DFT results

| crystal | space group | case | functional | remark | result | experiment |
|---|---|---|---|---|---|---|
| wurtzite beryllium oxide | - | - | rMS-RPBEl | - | volume 7.1 A^3/atom | volume 6.90 Å³/atom (diffraction) |
| wolframite-type magnesium molybdate | No. 13 | P = 4 GPa | SCAN+rVV10 | - | volume 10.5 A^3/atom | MgMoO4 (C2/m) at ambient pressure: volume 13.23 Å³/atom (293 K, diffraction) |
| Ag2MgSe4Sn | No. 121 | - | PBEsol | - | volume 26.8 A^3/atom | - |
| Ni3Sn4 | No. 12 | P = 10 GPa | r2SCAN | without LO-TO splitting | highest Γ-point phonon frequency 279 cm^-1 | - |
| Sc2O2S (scandium oxysulfide) | No. 164 | -4.5% strain along the [0001] axis, no transverse cell relaxation | r2SCAN | - | calculated bandgap energy 2.73 eV | - |
| RuCuBi2O6 | R3 | - | HSEsol | not the ground state; doubtful | calculated bandgap energy 0.95 eV | - |
| Mg2STe | No. 156 | P = 2 GPa | PBEsol | - | volume 26.4 A^3/atom | - |
| AlGa2Mo3Sb3 | No. 42 | - | LDA | doubtful: it includes the strain energy of another functional's geometry | formation enthalpy -0.11 eV atom⁻¹ | - |
| Na2GeBr2Cl2 | Cmmm | - | PET-OMat-S (machine-learned potential) | - | volume 28.1 A^3/atom | - |
| BaGa3Zn | No. 107 | - | HSE06 | - | incompressibility 49 GPa | - |
| AgCdCu | No. 107 | - | r2SCAN | - | density of states within about 0.2 eV of the Fermi energy 0.261 states/eV per atom; isotropically averaged Drude plasma energy 8.946 eV; free-carrier plasma energy in the ab plane 9.207 eV; c-axis Drude plasma frequency 8.400 eV; direction-averaged resistivity scaling figure of merit (ρ0λ) 8.460 10⁻¹⁶ Ω m²; ρλ perpendicular to the c-axis 8.036 10⁻¹⁶ Ω m² | - |
| Be7PbS5Se3 | No. 156 | - | r²SCAN0+SOC | - | volume 17.1 A^3/atom | - |